First-principles data

| Formula | Space group | System | Method | Calculated bandgap [eV] | lab value |
|---|---|---|---|---|---|
| Ge2Ga2Se5 | R3m | - | HSE | 0.00 | - |
| LaIr2In2 | I4/mmm | - | HISS+SOC | 0.00 | - |
| alpha-beryllium oxide | - | (10-10) biaxial strain, ε = -2% | HSE | 9.87 | unstrained BeO (wurtzite, P63mc): band gap = 10.6 eV |
| TiRh4Zn2Al | P4/mmm | - | GGA-PBEsol | 0.00 | - |
| BaB2ZrS3O3 | P1 | - | HSE | 3.37 | - |
| Sc2GaAl2N5 | I-4m2 | at the lattice parameters of In2GaAl2N5 | HSE | 3.62 | - |
| LaBr3 | Cmcm | - | HSE06+D3(BJ) | 3.73 | LaBr3 (P63/m): band gap = 5.9 eV |
| Cu2GeS3 | Imm2 | - | rSCAN | 0.00 | Cu2GeS3 (Cc): band gap = 1.59 eV (exciton photoluminescence) |
| scandium(III) telluride | P2_1/m | - | B3PW91 | 1.39 | - |
| KCdAs | P4/nmm | - | GGA-PBEsol | 0.17 | - |
| ScAuAg | I4mm | - | HSE | 0.00 | - |
| Sr2Rh3Zn | R-3m | at the lattice parameters of La2Rh3Zn | HSE | 0.00 | - |
| CdMg2O3 | P3m1 | - | HSE | 2.51 | - |
| F | I4/m | at 0.5 GPa | PBEsol+D3(BJ) | 2.37 | - |
| Ca2AuSi | Fm-3m | - | TM | 0.00 | - |
| Rb2AuI | R-3m | - | HSE | 3.46 | - |